## HfWGe2Si2 (P4mm)
WC results
remark: doubtful: it includes the strain energy of another functional's geometry
energy of formation: -0.30 eV per atom

## tetragonal Cu2Ta3ZrHf2 (I4mm, tetragonal)
BEEF-vdW results
energy of formation: 0.11 eV per atom

## rhombohedral Pt3Sr2Ge (R-3m, rhombohedral)
MACE-MPA-0 (machine-learned potential) results
energy of formation: -0.81 eV per atom

## rhombohedral RhCdF6 (R-3, rhombohedral)
SCAN+rVV10 results
remark: doubtful: it includes the strain energy of another functional's geometry
energy of formation: -2.03 eV per atom

## tetragonal BeMgSi2As4 (I-4, tetragonal)
r2SCAN+rVV10 results
energy of formation: -0.31 eV per atom

## rhombohedral InAgLi2Cl6 (R3, rhombohedral)
rSCAN results
remark: doubtful: it includes the strain energy of another functional's geometry
energy of formation: -1.49 eV per atom

## rhombohedral Bi4Ga4HgTe (R3m, rhombohedral)
PET-OMat-S (machine-learned potential) results
energy of formation: -0.01 eV per atom

## tetragonal CuAgTi (I4mm, tetragonal)
SevenNet-l3i5 (machine-learned potential) results
energy of formation: -0.01 eV per atom

## tetragonal Al2Cu2NiRhNb2 (P-4m2, tetragonal)
LDA results
energy of formation: -0.37 eV per atom

## MoSn2 (I4/mcm)
PET-OMAD-S (machine-learned potential) results
energy of formation: -0.05 eV per atom

## tetragonal InLiHf2 (P4/mmm, tetragonal)
WC results
energy of formation: 0.08 eV per atom

## monoclinic SnRhCo2Y2 (C2/m, monoclinic)
vdW-DF-cx results
remark: doubtful: it includes the strain energy of another functional's geometry
energy of formation: -0.46 eV per atom

## tetragonal CoRh5 (P4/mmm, tetragonal)
optB86b-vdW results
remark: doubtful: it includes the strain energy of another functional's geometry
energy of formation: 0.03 eV per atom

## orthorhombic Hg4S3Te (Pmn2_1, orthorhombic)
PET-MAD-S 1.6 (machine-learned potential) results
energy of formation: -0.21 eV per atom

## tetragonal AlAgSiS4 (I-4, tetragonal)
SCAN results
energy of formation: -0.86 eV per atom

## orthorhombic PtTa (Cmcm, orthorhombic)
optB86b-vdW results
remark: doubtful: it includes the strain energy of another functional's geometry
energy of formation: -0.55 eV per atom

## trigonal AlNi (P3m1, trigonal)
r2SCAN results
energy of formation: -0.25 eV per atom
observed: AlNi (Pm-3m): formation enthalpy -120 kJ/mol, or -0.64 eV/atom (thermochemical measurement)

## antiperovskite PbSr3O (Pm-3m, cubic)
TM results
energy of formation: -1.52 eV per atom

## Ba2Al3GaTe8 (P-42m)
r2SCAN+rVV10 results
remark: doubtful: it includes the strain energy of another functional's geometry
energy of formation: -1.02 eV per atom

## monoclinic BiBa2SbO6 (C2/m, monoclinic)
vdW-DF2 results
energy of formation: -2.30 eV per atom

## tetragonal ZnAu2Pt (P4mm, tetragonal)
r2SCAN results
energy of formation: -0.24 eV per atom

## AuCu4InSn2 (Pmm2)
r2SCAN+SOC results
remark: doubtful: it includes the strain energy of another functional's geometry
energy of formation: 0.06 eV per atom

## tetragonal AgPt3 (P4/mmm, tetragonal)
r2SCAN results
energy of formation: 0.02 eV per atom

## Sc2SbSe (P4/mmm)
LDA results
energy of formation: -1.39 eV per atom